La3Ni3Sn4 (I-43d) / r2SCAN meta-GGA / calculated density: 7.55 g cm⁻³ / E_compound − E_competing phases: 81 meV/atom / cohesion energy: 4.47 eV per atom / N(E_F): 1.00 per eV per atom
In2ScZn (P4/mmm) / r2SCAN+rVV10 / total magnetic moment per atom: 0.00 μB/atom
B2 MgY(110) surface / r2SCAN meta-GGA / E_vac − E_F: 3.65 eV
MgZrN2 (I41/amd) / r2SCAN+rVV10 / enthalpy of formation: -1.67 eV per atom
Ga15InO32Zn8 (R-3m) / r2SCANh / average volume per atom: 10.4 Å^3/atom
scheelite-type lead tungsten oxide (I41/a) / HSE06 hybrid DFT / calculated E_g^dir: 4.54 eV; vs expt.: band gap = 3.9 eV (scheelite)
Sc2Ir3Al (Cmmm) / r2SCAN meta-GGA / total magnetic moment per atom: 0.00 μB/atom
RbAgO (I4/mmm) / the study of doping limits (r2SCAN, against HSE06's band edges) / n-type Fermi-level limit below E_C: -0.02 eV / p-type doping limit above the VBM: 0.13 eV
YAg16In7B8S32 (I-4) / HSE06 hybrid DFT / enthalpy of formation: -0.49 eV per atom
CuHgInTe3 (Cc) / r2SCAN+rVV10 / enthalpy of formation: -0.27 eV per atom
MnO56P16W7 (P-1) / HSE06 hybrid DFT (remark: the magnetic order is undecided) / total magnetic moment per atom: 0.21 μB/atom
Cu2Ge3Sr3 (Cmcm) / r2SCAN meta-GGA / bulk modulus: 50 GPa
Nb3O9Sc (C2/c) / r2SCAN meta-GGA / total magnetic moment per atom: 0.00 μB/atom
Cu2GeS3TeZn (Cm) / DD-RSH-CAM with spin-orbit coupling / calculated band-gap energy: 1.39 eV
chalcopyrite BCuSe2, no spin / r2SCAN+rVV10 / enthalpy of formation: -0.19 eV per atom
Bi12SnO20 (I23), Pb on Bi's site / r2SCAN, against HSE06's band edges / E_C − E_D: 2.50 eV / distance of the deepest charge transition level from the closer band edge: 1.01 eV / acceptor ionisation energy (E_A − E_V): 1.01 eV / defect capture barrier E_b (classical): 0.98 eV / acceptor PL peak energy: 1.80 eV
C2Se2Ti3 (R-3m) / r2SCAN meta-GGA / calculated density: 5.17 g cm⁻³ / cohesion energy: 5.94 eV per atom / N(E_F): 0.365 per eV per atom
CaFeLaMoO6 (Pc) / r2SCAN+U / shear modulus μ: 76 GPa / Young modulus: 201 GPa
Ta4BS5 (C2/m) / r2SCAN meta-GGA / shear modulus μ: 66 GPa / Young modulus: 159 GPa
ordered SnSe0.0625S1.9375 (R3m) / r2SCANh / total magnetic moment per atom: 0.00 μB/atom
Fe3Ga3Mn2(001) surface (Pmmm) / RPBE (remark: on the FeGa side of (001), next to Fe and Mn) / DFT-RPBE energy of side-by-side H2 dissociation products: 0.45 eV
Zn5TeS4 (I-4m2), (118) surface / r2SCAN+rVV10 / γ_surf: 0.69 J m⁻²
CaGe2Pd2 (I4/mmm) / r2SCAN meta-GGA / average volume per atom: 18.8 Å^3/atom
Y2Si4CN6 (P21/c) / r2SCAN meta-GGA / bulk modulus: 180 GPa
AlCu3Se4(001) surface (I-42m) / r2SCAN+rVV10 / E_vac − E_F: 5.94 eV
Cu2MnSnTe4 (I-42m) / r2SCAN meta-GGA / calculated density: 5.73 g cm⁻³ / E_compound − E_competing phases: 18 meV/atom / cohesion energy: 3.19 eV per atom
BaRh3Sb2(11-3) surface (C2/m) / r2SCAN meta-GGA / γ_surf: 0.92 J m⁻²
AgIrS2 (P21/m) / HSE06 hybrid DFT / valence band complexity factor N_v*K* from HSE06: 7.6 / smallest principal hole effective mass (HSE06): 0.67 m₀ / largest eigenvalue of the HSE06 hole effective mass tensor: 1.17 m₀ / HSE06 minimum direct VB1–VB2 splitting near the VBM: 0.25 eV / assured N_v*K* for holes (HSE06): 4.4 / assured hole DOS mass m_dh calculated with the HSE06 hybrid functional: 2.39 m₀
AsHf3N(131) surface (Cmcm) / r2SCAN meta-GGA / γ_surf: 1.72 J m⁻²
cubic cadmium peroxide (Pa-3) / r2SCAN, without spin-orbit coupling, over all directions / m_e*: 2.51 m₀
Bi3O7W (C2) / r2SCAN+rVV10 / enthalpy of formation: -1.64 eV per atom
Ca2Ge3O8 (R-3m) / a hybrid's calculation of manganese's light (HSE06 ΔSCF on r2SCAN+U's structure, scaled to measurement) / E_em(Mn²⁺): 1.993 eV